1. tetragonal AuNa2H5 (I4mm, no. 107): TASK theoretical smallest direct gap 2.813 eV
2. tetragonal GaAgI4 (I-4, no. 82): GW (G₀W₀@r2SCAN) theoretical smallest direct gap 4.262 eV
3. tetragonal Ga2ZnSiP4 (I-42m, no. 121): DFT-PBEsol theoretical smallest direct gap 1.374 eV
4. tetragonal Ba3SiSe5 (I4/mcm, no. 140): DFT-PBEsol theoretical smallest direct gap 1.505 eV; vs experiment: Ba3SiSe5 (orthorhombic, Pnma): band gap = 2.58 eV
5. trigonal AlScYN3 (P3m1, no. 156), ε_[1-100] = +0.8%, uniaxial: LAK theoretical smallest direct gap 2.159 eV
6. trigonal TlSbTeO6 (P312, no. 149), +2% biaxial (0001) strain at constant perpendicular cell length: DFT-PBEsol theoretical smallest direct gap 1.624 eV
7. rhombohedral ZnHgSe2 (R3m, no. 160): DFT-HSE06 theoretical smallest direct gap 0.745 eV
8. orthorhombic HgMg3Se4 (Cmmm, no. 65): TPSSh theoretical smallest direct gap 0.475 eV
9. orthorhombic scandium niobate (Cmc21, no. 36): DFT-HSE06 theoretical smallest direct gap 4.573 eV; vs experiment: ScNbO4 (monoclinic wolframite-type, P2/c): band gap = 4.8 eV (powder, UV-vis diffuse reflectance)
10. orthorhombic Zn7S3Te4 (Imm2, no. 44), under +3% shear between [001] and [100]: DFT-HSE06 theoretical smallest direct gap 1.548 eV, energy relative to the unstrained cell 2.529 meV/atom, shear stress 1.087 GPa
11. RbAlSi (P63/mmc): DFT-HSE06 theoretical smallest direct gap 1.074 eV
12. Zn4SSe2Te (P-4m2): GAM theoretical smallest direct gap 1.048 eV
13. orthorhombic GeSiO4 (Cmmm, no. 65), ε_biax = -0.8% in the (010) plane: LDA (VWN) theoretical smallest direct gap 3.332 eV
14. CsKSb2SSe3 (P1), -1.5% biaxial strain in the (001) plane: CAM-B3LYP theoretical smallest direct gap 4.864 eV
15. orthorhombic Cu2SiS2Se (Imm2, no. 44), with the lattice vectors of Cu2GeS2Se: DFT-HSE06 theoretical smallest direct gap 1.231 eV
16. tetragonal Mg2NaRbAs2 (P4mm, no. 99): B1WC theoretical smallest direct gap 1.636 eV
17. rhombohedral Ba2SSe (R3m, no. 160), with the lattice vectors of Sr2SSe: GLLB-SC theoretical smallest direct gap 3.860 eV
18. tetragonal PtTl2IBr5 (I4mm, no. 107): DD-r2SCANH theoretical smallest direct gap 2.146 eV
19. tetragonal zinc silicon nitride (I-42d, no. 122), ε_biax = -1.2% in the (001) plane: DFT-HSE06 theoretical smallest direct gap 4.885 eV
20. triclinic SnGe2S5Te (P1, no. 1): HSE06+D3(BJ) theoretical smallest direct gap 1.153 eV
21. rhombohedral Al3In2As2Sb3 (R3m, no. 160), ε_biax = -1.5% in the (0001) plane: DFT-PBEsol theoretical smallest direct gap 0.264 eV
22. Cd4HgSe2Te3 (Imm2): DFT-HSE06 theoretical smallest direct gap 0.928 eV
23. rhombohedral Ga5InB2As8 (R3m, no. 160): HISS+SOC theoretical smallest direct gap 0.301 eV, hole mass (harmonic mean over directions) 0.217 m_e
24. monoclinic SrBaH3I (C2/m, no. 12), with the lattice vectors of BaSrH3Br: HISS+SOC theoretical smallest direct gap 3.450 eV
25. tetragonal GaRb2F5 (P4/mmm, no. 123), with the lattice vectors of K2GaF5: DFT-r2SCAN theoretical smallest direct gap 6.944 eV
26. trigonal HgCd2MgSe4 (P3m1, no. 156): HISS+SOC theoretical smallest direct gap 1.392 eV, hole mass (harmonic mean over directions) 0.274 m_e
27. cuprite (cuprous oxide), ε_[110] = +1.5%, uniaxial: DFT-PBEsol theoretical smallest direct gap 0.545 eV; vs experiment: unstrained Cu2O (Pn-3m): band gap = 2.2 eV (direct)
28. Rb2AgAlBr6 (Fm-3m): HISS theoretical smallest direct gap 3.016 eV
29. B1 sodium bromide, ε_[110] = +2%, uniaxial: GW (G₀W₀@PBE) theoretical smallest direct gap 6.664 eV; vs experiment: unstrained NaBr (Fm-3m): band gap = 7.1 eV
30. monoclinic InVO4 (C2/m): DFT-r2SCAN theoretical smallest direct gap 3.466 eV
31. monoclinic AlB3SbAs3 (Pm, no. 6): AM05 theoretical smallest direct gap 0.455 eV
32. rhombohedral GaZnSbTe (R3m, no. 160): rev-vdW-DF2 theoretical smallest direct gap 0.345 eV